formula; space group; system; functional; V0 (LDA) [Å³/atom]; LDA-calculated formation enthalpy ΔHf at 0 K [eV per atom]; expt.
hexagonal Mg2Mo3O8; P63mc, #186; compare: elements; LDA; 10.59; -2.579; volume 10.93 Å³/atom (293 K, diffraction)
B2O3-II; -; compare: structure; LDA; 7.29; -2.732; "B2O3 (P3121): volume 9.05 Å³/atom (diffraction); B2O3 (hexagonal, P3121): formation enthalpy -2.6398 eV/atom (298 K)"
tetragonal Ge2O6Si; P42/mnm, #136; compare: mixture; LDA; 8.64; -2.375; -
chalcopyrite BeCN2; I-42d, #122; compare: structure; LDA; 5.93; -0.747; -